Computed values

## stannite-type CdCu₂SnTe₄, (110) in-plane biaxial strain of -2.4%
MACE-MPA-0 (machine-learned potential) results
volume: 30 Å³/atom

## AsGa₆P₅ (C222), +0.8% strain applied along the [010] axis
DFT-r2SCAN results
volume: 21 Å³/atom

## KCN5O2 (Cc)
PET-MAD-S 1.6 (machine-learned potential) results
volume: 14 Å³/atom

## scheelite-type O₄VY, (100) in-plane biaxial strain of +1.2%
DFT-r2SCAN results
volume: 12 Å³/atom
measured: unstrained O4VY (I41/amd): volume 13.28 Å³/atom (diffraction)